cubic barium ruthenium trioxide; HSE06 hybrid DFT (remark: doubtful); lowest zone-center optical phonon frequency (negative if imaginary) 144.9 cm-1
ZrHfS3Te [P3m1, no. 156], (0001)-plane biaxial strain: -1%; rVV10; DOS near E_F (about ±0.2 eV) 0.272 states/eV per atom; ΔE vs. the undeformed cell 1.729 meV/atom; mean biaxial stress (tension positive) -1.109 GPa
orthorhombic copper(II) telluride; r2SCAN+D3(BJ); mean magnitude of the group velocity on the Fermi surface 7.615 10⁵ m/s
LaRu2Al2 [I4/mmm, no. 139]; GGA-PBEsol; ρλ figure of merit for c-axis transport 9.481 10⁻¹⁶ Ω m²
Sn4S7Se [R3m, no. 160], at 6 GPa; GGA-PBEsol; lowest zone-center optical phonon frequency (negative if imaginary) 49.07 cm-1; average κ_L at 300 K 7.227 W/m·K; lattice thermal conductivity perpendicular to the c axis at 300 K 6.939 W/m·K; lattice thermal conductivity parallel to c (300 K) 7.802 W/m·K; average lattice thermal conductivity of the isotopically pure crystal at 300 K 7.372 W/m·K
InAg3 [Pmmm, no. 47]; HISS; calculated energy gap 0.00 eV
InGaAlSb3 [C2221, no. 20]; r2SCAN meta-GGA; lowest zone-center optical phonon frequency (negative if imaginary) 46.38 cm-1; average κ_L at 300 K 14.79 W/m·K; average lattice thermal conductivity of the isotopically pure crystal at 300 K 14.91 W/m·K
silicon dioxide [I-42d, no. 122], +2% uniaxial deformation along [110]; non-SCC DFTB (tight binding); V/N 14.4 Å^3/atom [experiment: unstrained SiO2 (P3121): volume 12.58 Å³/atom (diffraction)]
YGa3Al2N6 [P-4m2, no. 115]; HLE16; orientationally averaged electronic relative permittivity ε_r,∞ 5.005; direction-averaged n(0) 2.237
YInGe2O7 [C2, no. 5]; DD-RSH-CAM+SOC; calculated energy gap 6.65 eV
NbCo2Zn [Fm-3m, no. 225], (001)-plane biaxial strain: +2.4%; HSE06 hybrid DFT (remark: doubtful); ΔE vs. the undeformed cell 10.30 meV/atom; mean biaxial stress (tension positive) 4.970 GPa
K3LuNb2O8 [P-3m1, no. 164]; r2SCAN+D3(BJ)-ATM; lowest zone-center optical phonon frequency (negative if imaginary) -25.69 cm-1; orientationally averaged electronic relative permittivity ε_r,∞ 3.140; direction-averaged n(0) 1.772; extraordinary minus ordinary refractive index 0.035
FePt2Hg [P4/mmm, no. 123], fixed FePt2Zn cell; r2SCAN meta-GGA; magnetic moment per atom 0.94 μB per atom
Ti3Ir2NiAl3 [P-62m, no. 189], ε_biax = +4.5% in the (0001) plane, all other strains zero; GGA-PBEsol; DOS near E_F (about ±0.2 eV) 0.502 states/eV per atom; ΔE vs. the undeformed cell 72.24 meV/atom; mean biaxial stress (tension positive) 15.86 GPa
In3Al2As5 [R3m]; GFN1-xTB (tight binding); V/N 24.9 Å^3/atom
LaBiO2I2 [P4mm, no. 99]; HSE06+D3(BJ); electron effective mass m* 0.24 m_e